At the r2SCAN level, Sn$_{4}$Ti$_{3}$Hf$_{2}$N$_{3}$(0001) surface (space group R3m, no. 160) shows an adsorption energy of whole H2O in r2SCAN of -0.10 eV.
At the r2SCAN level, Al$_{5}$Y$_{8}$Sr$_{8}$Ba$_{8}$Si$_{3}$O$_{37}$N$_{3}$ (space group P1, no. 1) shows an energy of formation of -3.2 eV/atom.
According to r2SCAN+rVV10, the (011) surface of Rh2SnAs (space group P21/c) has a work function of 4.8 eV.
According to r2SCAN, PtCo$_{3}$N (space group Cmcm, no. 63) has an energy of the cheapest swap of two unlike atoms of 1.41 eV.
According to an estimate of Ce³⁺'s light (r2SCAN+U ΔSCF and a learned potential's force constants, scaled to measurement), LaAlSi2S6 (space group R3) has an estimated energy of Ce³⁺'s 5d-4f emission of 2.29 eV.
At the HSE06+D3 level, InBiF$_{8}$ (space group Cmmm, no. 65) shows an energy of formation of -2.1 eV/atom.
According to r2SCAN, ZnCdCu$_{4}$Ge$_{2}$O$_{8}$(110) surface (space group P1, no. 1) (remark: may be polar) has a surface energy of 0.7 J/m2.
At the a search for hops corrected in HSE06 (with a learned potential, which alone relaxed some or all structures) level, zircon-type HfSiO$_{4}$ (ion: Cu, by: interstitial, directions: 1) shows a migration barrier for interstitial Cu along the easiest path, by HSE06 of 0.02 eV.
According to r2SCAN+rVV10, the (10-10) surface of wurtzite MgTe (space group P63mc) (atoms: as cut, against: CdTe) has a semilocal ionisation energy of 5.25 eV and a semilocal electron affinity of 2.12 eV.
According to r2SCAN, MgTl$_{2}$B$_{4}$O$_{10}$(10$\bar{2}$) surface (space group P2$_{1}$/c, no. 14) has an ionization energy of 7.2 eV.
According to r2SCAN, Zn$_{6}$Ba$_{5}$Li$_{5}$K$_{7}$GeF$_{36}$ (space group Cm, no. 8) has a density of 4.41 g/cm³, an energy above competing phases of 33 meV/atom and a cohesive energy of 4.33 eV/atom.
At the PET-MAD corrected by r2SCAN, by classical dynamics level, CuSbSe (space group Pmn2$_{1}$, no. 31) (remark: an upper limit) shows a log tracer diffusion coefficient of Cu (or its upper limit) at 600 K in the perfect crystal of -8.57 log₁₀ of cm²/s.
According to r2SCAN, Ga15TcON15 (space group Cm) has an energy of formation of -0.6 eV/atom.
At the r2SCAN+rVV10 level, Mo$_{3}$KSi$_{6}$N$_{12}$ (space group P$\bar{6}$2m, no. 189) shows a bulk modulus of 75 GPa.
At the r2SCAN+rVV10 level, In$_{8}$NiSe$_{6}$ (space group Pnnm, no. 58) shows a density of 6.15 g/cm³, an energy above competing phases of 82 meV/atom, a cohesive energy of 3.30 eV/atom and a states at Fermi level of 0.22 per eV per atom.
At the HSE06 level, Sn$_{2}$Al$_{2}$GaInZn$_{2}$N$_{8}$ (space group Pc, no. 7) shows a calculated least direct gap of 2.34 eV.
According to PBEsol, at the ground state's structure, La2SiO5 (space group P21/c) has an estimated depth of Ce³⁺'s 5d level below the conduction band of 0.47 eV.
According to HSE06, CaYbS2 (space group R-3m) has a calculated band gap of 1.2 eV.
According to r2SCAN+rVV10, SiBAsO6 (space group P21) has a density of 3.24 g/cm³, an energy above competing phases of 25 meV/atom and a cohesive energy of 5.67 eV/atom.
At the r2SCAN level, InHf$_{2}$B$_{3}$ (space group C2/m, no. 12) (non-spin-polarized) shows a density of 10.75 g/cm³, a cohesive energy of 6.46 eV/atom and a states at Fermi level of 0.262 per eV per atom.
At the r2SCAN, from the Fermi surface level, Th2Ge2SiTe (space group Ama2) shows a mean plasma frequency of 1.70 eV.
At the PBEsol level, MoTaB$_{2}$ (space group C2/m, no. 12) shows a volume of 11 Å³/atom.
According to r2SCAN+rVV10, Sn$_{2}$S$_{3}$ (space group R$\bar{3}$, no. 148) has a volume of 25 Å³/atom. Experimentally, Sn2S3 (Pnma) has a volume of 23.34 Å³/atom (diffraction).
At the r2SCAN+rVV10 level, a neutral Ba monovacancy in Mg$_{2}$BaN$_{2}$ (space group P$\bar{3}$m1, no. 164) (Ba-rich) shows a defect formation energy of 3.8 eV.
At the r2SCAN+rVV10 level, TcRbO$_{4}$ (space group Pbcn, no. 60) shows a net moment of 0.0 μB/atom.
According to r2SCAN, LiClO$_{4}$ (space group Pnma, no. 62) has a density of 2.50 g/cm³, an energy above competing phases of 64 meV/atom and a cohesive energy of 3.02 eV/atom. Measurements on it find a density of 2.43 g/cm³ (orthorhombic, 293 K).
At the r2SCAN+rVV10 level, NbAg$_{3}$S$_{4}$(110) surface (space group P$\bar{4}$3m, no. 215) shows a surface energy of 0.6 J/m2.
According to r2SCANh, SnAs (space group Pbam, no. 55) has a volume of 34 Å³/atom.
According to r2SCAN, Al$_{7}$MgLu$_{7}$SiO$_{24}$ (space group P1, no. 1) has a bulk modulus of 221 GPa.
At the PBEsol level, Sc$_{3}$CO$_{2}$ (space group C2/m, no. 12) shows a calculated band gap of 0.0 eV.
According to r2SCAN, Ga2SbAs (space group I-42d) has an electronic permittivity by r2SCAN of 13.50.
According to r2SCAN, the (0001) surface of LaSn4Te2 (space group P-3m1) has a work function of 6.2 eV.